Simulation summary

| crystal | space group | system | experimental value | method | remark | result |
|---|---|---|---|---|---|---|
| monoclinic Ge2MnSe4 | C2/m | ↑↑ spin arrangement | - | optB86b-vdW | - | largest spin moment on one atom 2.811 μB |
| Gd2Sn2O7 | Fd-3m | +5.4% shear strain between [110] and [001] | unstrained Gd2Sn2O7 (pyrochlore, Fd-3m): ordered moment = 6 μB (for Gd, 0.1 K, powder neutron diffraction) | DFT (r2SCAN) | - | largest spin moment on one atom 6.751 μB |
| tetragonal EuMgBi2 | I4/mmm | - | - | DFT (r2SCAN) | - | largest spin moment on one atom 6.548 μB |
| rhombohedral BaCoSe2O8 | R-3 | 120° magnetic spiral | - | hybrid DFT (HSE06) | - | largest spin moment on one atom 2.728 μB; energy relative to the parallel start 1.367 meV per Co atom |
| orthorhombic Co2PtNi | Amm2 | biaxially strained by -4.5% in the (100) plane, cell otherwise fixed | - | DFT (PBEsol) | - | largest spin moment on one atom 1.759 μB; energy relative to the unstrained cell 101.7 meV/atom |
| monoclinic Cu2MnSiS3Se | Cm | - | - | hybrid DFT (HSE06) | - | largest spin moment on one atom 4.481 μB |
| tetragonal Zr4Ir4FeCoNi2Al4 | I-42m | biaxial ε∥ = +1.5%, (001) plane | - | DFT (PBEsol) | doubtful | largest spin moment on one atom 0.962 μB |
| DyHO2 | P21/m | on the lattice of SmHO2 | unstrained DyHO2 (monoclinic, P21/m): ordered moment = 9.4 μB (for Dy, 4.2 K) | DFT (PBEsol) | - | largest spin moment on one atom 4.848 μB |
| trigonal Sr3MgFe2O9 | P-3m1 | lattice fixed to that of Ba3MgFe2O9 | - | TASK | - | largest spin moment on one atom 2.862 μB |
| tetragonal Sr2CuFeO3Se | P4/nmm | lattice fixed to that of Ca2CuFeO3Se | unstrained Sr2CuFeO3Se (P4/nmm): ordered moment = 4.07 μB (for Fe, 1.5 K, neutron powder diffraction) | hybrid DFT (HSE06) | - | largest spin moment on one atom 4.140 μB |
| rhombohedral SnB2VO6 | R-3 | - | - | hybrid DFT (HSE06) | - | largest spin moment on one atom 0.998 μB |
| trigonal Hf3Ta2CrN6 | P3m1 | - | - | sX-LDA | - | largest spin moment on one atom 3.423 μB |